{"compound": "monoclinic TeSe₂", "space_group": "C2", "system": "gap: HSE06, wavelength: 589, thickness: 500", "method": "an independent-particle absorption spectrum with spin-orbit coupling (r2SCAN, with HSE06's shift)", "theoretical energy of the absorption threshold above the fundamental gap, including spin–orbit interaction [eV]": 0.14, "SOC-included refractive index at a wavelength of 589 nm": 5.89, "Δn (589 nm, with SOC)": 0.540}
{"compound": "hexagonal GaTi₃C₂", "space_group": "P6₃/mmc", "method": "r2SCAN, from the Fermi surface", "average plasma frequency [eV]": 3.60}
{"compound": "tetragonal HgSiSb₂", "space_group": "I4̄2d", "method": "Boltzmann equation in r2SCAN+rVV10", "remark": "without scattering by electrons", "max/min LTC anisotropy at 300 K (DFT-r2SCAN + BTE)": 1.16, "lowest principal lattice thermal conductivity at 300 K from the phonon Boltzmann equation with r2SCAN force constants [W m⁻¹ K⁻¹]": 1.22, "direction-averaged lattice contribution to the thermal conductivity at 300 K from Boltzmann transport theory at the r2SCAN level [W m⁻¹ K⁻¹]": 1.35}
{"compound": "monoclinic ScBiO₄", "space_group": "P2/c", "method": "Boltzmann equation in r2SCAN", "Wigner coherence term as a fraction of the total lattice thermal conductivity at 300 K (r2SCAN, Boltzmann transport) [%]": 2.51, "max/min LTC anisotropy at 300 K (DFT-r2SCAN + BTE)": 1.23, "lowest principal lattice thermal conductivity at 300 K from the phonon Boltzmann equation with r2SCAN force constants [W m⁻¹ K⁻¹]": 10.09, "mean phonon Γ/ω (r2SCAN, 300 K) [%]": 1.3, "average lattice thermal conductivity at 300 K (r2SCAN) [W m⁻¹ K⁻¹]": 11.36}
{"compound": "hexagonal FeCr₄Zr₉", "space_group": "P6₃/mmc", "method": "r2SCAN meta-GGA", "principal plasma energy ratio ħω_p,mid/ħω_p,max": 0.82, "solar-weighted absorptance of a planar surface [%]": 40, "daylight transmittance at a film thickness of 200 nm [%]": 0.00, "localized surface plasmon resonance quality factor −ε_1/ε_2 at 555 nm": 0.11, "optical reflectivity at a wavelength of 555 nm [%]": 57, "difference in reflectivity between polarization directions at a wavelength of 555 nm [points]": 0}
{"compound": "cubic SnRu", "space_group": "P2₁3", "method": "r2SCAN meta-GGA", "BTE-calculated LTC along the a axis at 300 K using r2SCAN [W m⁻¹ K⁻¹]": 5.04, "lattice thermal conductivity along the b axis at 300 K (BTE, r2SCAN) [W m⁻¹ K⁻¹]": 5.04, "lattice contribution to the c-axis thermal conductivity at 300 K from Boltzmann transport theory at the r2SCAN level [W m⁻¹ K⁻¹]": 5.04, "Λ at κ_cum/κ_L = 0.5 (r2SCAN phonon BTE, 300 K) [nm]": 20.6, "r2SCAN-BTE orientationally averaged lattice thermal conductivity at 300 K in the isotopically pure limit [W m⁻¹ K⁻¹]": 5.19, "proportion of heat-carrying phonon scattering due to four-phonon interactions in an r2SCAN BTE calculation at 300 K [%]": 5.0}
{"compound": "Cs2CuNbTe4", "space_group": "Fddd", "method": "r2SCAN+rVV10", "cell volume per atom [A^3/atom]": 39}
{"compound": "Hf3N4", "space_group": "Fd-3m", "method": "r2SCAN meta-GGA", "cell volume per atom [A^3/atom]": 13, "observed": "Hf3N4 (I-43d): volume = 10.75 Å³/atom (diffraction)"}
{"compound": "orthorhombic Bi₃SiS₆", "space_group": "Cmc2₁", "system": "(130) face", "method": "r2SCAN+rVV10", "remark": "perhaps lowered by a distortion", "E_surf [J m-2]": 0.3}
{"compound": "CaSeO4", "space_group": "Pbcn", "method": "r2SCAN meta-GGA", "cell volume per atom [A^3/atom]": 12}
{"compound": "LaHBr2", "space_group": "P63/mmc", "method": "r2SCAN+rVV10", "shear modulus [GPa]": 16, "elastic modulus [GPa]": 40}
{"compound": "orthorhombic Ga₂ZnPt₅", "space_group": "Cmmm", "method": "r2SCAN meta-GGA", "theoretical band gap [eV]": 0.0}
{"compound": "ScInTe3", "space_group": "R3m", "method": "optB86b-vdW", "magnetic moment [μB/atom]": 0.0}
{"compound": "orthorhombic PdY₂Ge", "space_group": "Amm2", "method": "r2SCAN meta-GGA", "magnetic moment [μB/atom]": 0.0}
{"compound": "HfZn", "space_group": "Pm-3m", "method": "r2SCAN meta-GGA", "heat of formation [eV/atom]": -0.2}
{"compound": "KAgCd", "space_group": "Imma", "method": "PBEsol with the coupling to phonons", "Sommerfeld constant γ [mJ/(mol K²)]": 2.69}